| crystal | space group | system | measured | functional | remark | result |
|---|---|---|---|---|---|---|
| stannite Cu2CdSnS4 | - | uniaxially strained by +2.4% along [001] | - | BEEF-vdW | without LO-TO splitting | highest zone-center phonon frequency 315 cm⁻¹ |
| Li4CuNBrCl | Imm2, #44 | (010)-plane biaxial strain: -1% | - | DFT-PBEsol | doubtful | static dielectric constant 9.5 |
| Mn3Si | Pm-3n, #223 | - | Mn3Si (Heusler type, Fm-3m): ordered moment 2 μB (for Mn, Mn I site, approximate) | DFT-HSE06 | - | density of states within about 0.2 eV of the Fermi level 0.398 states/eV per atom; spin polarisation near the Fermi level -27.76 %; largest spin moment on one atom 4.047 μB |
| Sc2InYN4 | P2/m, #10 | - | - | DFT-PBEsol | doubtful | mean electronic relative permittivity 10.44; long-wavelength refractive index (mean over directions) 3.231 |
| Sr2AuCuAs2 | P-6m2, #187 | - | - | PET-MAD-S 1.6 (machine-learned potential) | - | bulk modulus 59 GPa |
| InAlP2 | P-4m2 | +3% biaxial strain in the (001) plane | - | DFT-PBEsol | - | lowest optical phonon at the zone centre (negative if imaginary) 100.8 cm⁻¹; mean lattice thermal conductivity at 300 K 32.12 W/(m K); lattice thermal conductivity across the c axis at 300 K 36.70 W/(m K); lattice thermal conductivity along the c axis at 300 K 22.96 W/(m K); mean lattice thermal conductivity at 300 K with a single isotope of each element 32.20 W/(m K) |
| MnGa4 | Im-3m | at 2 GPa | - | DFT-PBEsol | - | volume 16.5 Å³ per atom |
| In2GaP3 | P3m1, #156 | (0001)-plane biaxial strain: -2.25% | - | DFT-HSE06 | - | calculated smallest direct gap 1.510 eV |
| Sc2PdCu | P4/mmm | - | - | DFT-r2SCAN | doubtful | resistivity from phonons at 300 K (in the basal plane) 16.69 μΩ cm; electron-phonon coupling constant λ 0.495 |
| Lu2NiZnSi2 | Pmm2, #25 | - | - | PET-OMat-S (machine-learned potential) | - | lowest optical phonon at the zone centre (negative if imaginary) 80.61 cm⁻¹ |
| Mg2Zn3S4Se | Imm2, #44 | - | - | DFT-r2SCAN | - | lowest optical phonon at the zone centre (negative if imaginary) 52.33 cm⁻¹; mean electronic relative permittivity 4.844; long-wavelength refractive index (mean over directions) 2.201 |
| CaCdCu4O6 | Pmm2 | - | - | DFT-HSE06 | - | density of states within about 0.4 eV of the Fermi level 0.202 states/eV per atom |
| B3PSb2 | P3m1, #156 | - | - | PBEsol+SOC | - | calculated band gap 0.35 eV |
| Sn6S5Se | C2/m, #12 | - | - | DFT-PBEsol | without LO-TO splitting | highest zone-center phonon frequency 208 cm⁻¹ |
| MgHg3S2Se2 | Fmm2, #42 | - | - | DFT-r2SCAN | - | lowest optical phonon at the zone centre (negative if imaginary) 21.09 cm⁻¹; mean lattice thermal conductivity at 300 K 0.506 W/(m K); mean lattice thermal conductivity at 300 K with a single isotope of each element 0.509 W/(m K) |
| Mn5Co | P-62m, #189 | - | - | DFT-PBEsol | - | bulk modulus 312 GPa |
| Cu2Co2PtNi | P4/mmm, #123 | - | - | DFT-r2SCAN | - | density 11.57 g/cm³; mean distance to the nearest neighbour 2.510 Å; lattice constant a 2.597 Å; lattice constant c 10.61 Å; mean distance from the Cu site to its 8 nearest neighbours 2.499 Å |
| CaH2 | P4_2/mnm, #136 | - | - | HSE12 | - | calculated band gap 4.44 eV |
| YMgB4 | P6/mmm | 1 + 1 superlattice | - | DFT (LDA) | - | resistivity times mean free path, ρλ (along c) 13.89 10⁻¹⁶ Ω m² |
| Ta2Pb | I4/mmm, #139 | (110)-plane biaxial strain: -2.4% | - | DFT-r2SCAN | - | strain normal to the (110) plane 1.599 % |
| In2B4N3P3 | C222, #21 | - | - | DFT-r2SCAN | - | density of states within about 0.4 eV of the Fermi level 0.139 states/eV per atom |
| Ag3AlGa2Se6 | P31m, #157 | - | - | DFT-r2SCAN | - | formation energy -0.47 eV per atom |
| α-NaN3 | - | - | NaN3 (R-3m): static permittivity 6.4 | DFT-r2SCAN | - | static dielectric constant 4.6 |
| TiRh2Al3 | Pm, #6 | - | - | DFT-HSE06 | - | density of states within about 0.2 eV of the Fermi level 0.358 states/eV per atom |
| HfTe | I4_1md, #109 | under +2.25% shear between [110] and [001] | - | DFT-HSE06 | - | energy relative to the unstrained cell 1.683 meV/atom; shear stress 1.187 GPa |
| Mg6Pd2Ga | P-3m1, #164 | - | - | PET-MAD-S 1.6 (machine-learned potential) | without LO-TO splitting | highest zone-center phonon frequency 314 cm⁻¹ |
| Ca3Cd2As4 | C2/m, #12 | - | - | r²SCAN+SOC | doubtful: it includes the strain energy of another functional's geometry | formation energy -0.95 eV per atom |
| HfAu2In | Fm-3m, #225 | - | - | PBEsol+SOC | doubtful | mean Fermi velocity 7.703 10⁵ m/s |
| YScZnAg | P4mm, #99 | - | - | DFT (LDA) | - | density of states within about 0.2 eV of the Fermi level 0.994 states/eV per atom; mean Fermi velocity 2.457 10⁵ m/s |
| HfTa3CN3 | Pm-3m, #221 | cell parameters taken from HfZr3CN3 | - | r²SCAN-L | - | density of states within about 0.2 eV of the Fermi level 0.472 states/eV per atom |
| zinc blende GaAs | - | uniaxially strained by +3.6% along [111] | unstrained GaAs (F-43m): volume 22.59 Å³/atom (diffraction) | MS2 | - | volume 23.5 Å³ per atom |
| Sc6SiGe2Se3 | C2/m, #12 | - | - | PET-OMat-S (machine-learned potential) | - | formation energy -1.22 eV per atom |